Computed values

* CsCl-type LuIr, neutral vacant iridium site (Va_Ir), supercell size: 32 atoms: r2SCAN mean outward shift of the defect site's first shell of neighbours -0.029 Å, largest shift of a host atom 0.029 Å
* SrCa₂Ga₃Ge₃H₃ (space group R3): PBEsol volume 18 Å³/atom
* MgPb3O4 (space group I4mm), sheet, 1 layer: vdW-DF-C09 theoretical smallest direct gap 2.869 eV
* In₃Al₃AsSb₅ (space group Pmm2), neutral vacant antimony site (Va_Sb) (site 1 of 5), supercell size: 24 atoms: r2SCAN mean outward shift of the defect site's first shell of neighbours -0.262 Å, largest shift of a host atom 0.911 Å
* ZrTiSi2 (space group Pmn21): PBEsol density of states within about 0.2 eV of the Fermi level 0.291 states/eV per atom
* PbSn₃O₈ (space group Cmmm): SevenNet-0 (machine-learned potential) lowest optical phonon at the zone centre (negative if imaginary) 89.03 cm⁻¹
* GeScSbSe₄ (space group R3m), atomically thin sheet, 2-layer slab: PBE+D3(BJ) mean distance to the nearest neighbour 2.673 Å, height between the outermost atoms 22.69 Å, mean spacing of the layers 12.79 Å
* CaFeCoP₂(100) surface (space group I4̄m2), film 7.6 angstroms in thickness: LDA (remark: doubtful) work function 4.3 eV
* GeBiSbTe₄, neutral vacant tellurium site (Va_Te) (next to 3 Bi and 3 Ge) in a sheet, relative to the pure elements, supercell of 28 atoms: PBE defect formation energy 1.9 eV
* Na₃Cl₂I(112̄0) surface (space group P3̄m1), film 8.5 angstroms in thickness: HSE06 electron affinity 2.0 eV
* MgC2 (space group I4/mmm), (001) surface, 11.3 Å film: PBEsol (remark: doubtful: it includes the strain energy of another functional's geometry) surface energy 1.2 J/m2
* ordered Mg₀.₇₅Zn₀.₂₅O (space group R3̄m): rigid-ion Morse (force field) volume 9 Å³/atom
* gray As: LDA volume 20 Å³/atom; vs experiment: volume = 21.33 Å³/atom (78 K, diffraction)
* ScNbSi (space group Fmmm): PBEsol energy of formation -0.7 eV/atom
* CoSn2 (space group I4/mcm), (101) surface, 6.2 Å film: PBE surface energy 0.7 J/m2
* ordered Ta₀.₅Nb₀.₅Al₃ (space group Cmmm): LDA density of states within about 0.4 eV of the Fermi level 0.166 states/eV per atom